Computed values

MACE-MPA-0 (machine-learned potential) predicts that YNbO4 in I-4m2 has a volume of 15.3 Å³ per atom. In the lab, YNbO4 (C2/c) shows a volume of 12.36 Å³/atom (diffraction).

MACE-MPA-0 (machine-learned potential) gives SrPbTi2O6 in Fm-3m (+1% biaxial strain in the (001) plane) a volume of 12.6 Å³ per atom.

GGA-PBEsol gives orthorhombic ordered SrZr0.25Hf0.75O3 in Pmmm, No. 47 (at 2 gigapascals) a volume of 13.7 Å³ per atom.

PET-MAD-S 1.6 (machine-learned potential) gives AlTaO4 in C2/m (-1.5% uniaxial strain along [010]) a volume of 11.7 Å³ per atom. Experiment gives unstrained AlTaO4 (C2/m) a volume of 11.73 Å³/atom (diffraction).

PET-OMat-S+D3(BJ) (machine-learned potential) gives orthorhombic LaScAl2O6 in Imm2, No. 44 ((010) in-plane biaxial strain of +4.5%) a volume of 10.9 Å³ per atom.

GGA-PBEsol predicts that D022 NbPd3 ((100) in-plane biaxial strain of -1.2%) has a volume of 14.8 Å³ per atom. Experimentally, unstrained NbPd3 (I4/mmm) has a volume of 15.01 Å³/atom (diffraction).

GGA-PBE predicts that cubic Tl3VSe4 in I-43m, No. 217 has a volume of 30.9 Å³ per atom.

GGA-PBE predicts that cubic nickel in Fm-3m, No. 225 has a volume of 10.9 Å³ per atom. Measurements on it find a volume of 10.94 Å³/atom (diffraction).

GGA-PBE predicts that TaRhCo2 in P4/mmm has a volume of 13.0 Å³ per atom.

SevenNet-0 (machine-learned potential) gives manganese titanate-I a volume of 11.2 Å³ per atom. Experimentally, MnTiO3 (R-3) has a volume of 10.89 Å³/atom (diffraction).

GGA-PBE predicts that cubic BTO in Pm-3m, No. 221 ((110) in-plane biaxial strain of -3%) has a volume of 12.4 Å³ per atom. Measurements on unstrained BaTiO3 (Pm-3m) find a volume of 12.86 Å³/atom (diffraction).

rSCAN predicts that rhombohedral SrAl2TiO6 in R32, No. 155 (at 2.5 gigapascals) has a volume of 10.0 Å³ per atom.